Computed values

According to SevenNet-0 (machine-learned potential), VMn2Ga [Fm-3m] has an atomic volume of 12.3 Å³ per atom. In experiments on it, the volume is 14.15 Å³/atom (diffraction).

At the rev-vdW-DF2 level, Zr2SnS2Se4 [Cm] shows an atomic volume of 24.5 Å³ per atom.

According to GGA-PBEsol, HfSc2Ru2Ga [I4/mmm] has an atomic volume of 16.8 Å³ per atom.

At the EAM (force field) level, MgZr3Co2 [P4/mmm] shows an atomic volume of 18.1 Å³ per atom.

According to rVV10, FeNiTe [P-3m1] has an atomic volume of 18.4 Å³ per atom.

According to PET-MAD-S 1.6 (machine-learned potential), Sc3IrGa5 [P-62m] has an atomic volume of 17.3 Å³ per atom.

According to GGA-PBEsol, Fe6Al2GaB6 [C2/m] has an atomic volume of 8.9 Å³ per atom.

According to r²SCAN, TaWAs2 [Amm2] has an atomic volume of 16.5 Å³ per atom.